DFT results

crystal, space group, functional, remark, highest zone-center phonon frequency [cm-1], experimental value
tetragonal molybdenum dioxide, -, r2SCAN+U, without LO-TO splitting, 572, "MoO2 (monoclinic, P21/c): highest zone-centre phonon = 740 cm⁻¹ (film, Raman spectroscopy)"
SnGe4Te4Se, "R3m, rhombohedral", r2SCAN+rVV10, without LO-TO splitting, 184, -
In2ZrF11, "Ibam, orthorhombic", DFT (r2SCAN), has imaginary modes; without LO-TO splitting, 621, -
Sr2CoNbO6, Fm-3m, r2SCAN+U, without LO-TO splitting, 845, -
Cs2HgPb, Cmcm, DFT (r2SCAN), without LO-TO splitting, 133, -
Y6Al2SiS14, P3, DFT (r2SCAN), without LO-TO splitting, 539, -
neodymium tetraboride, "P4/mbm, tetragonal", DFT (r2SCAN), without LO-TO splitting, 1113, -
2H-niobium diselenide, -, r2SCAN+rVV10, without LO-TO splitting, 302, -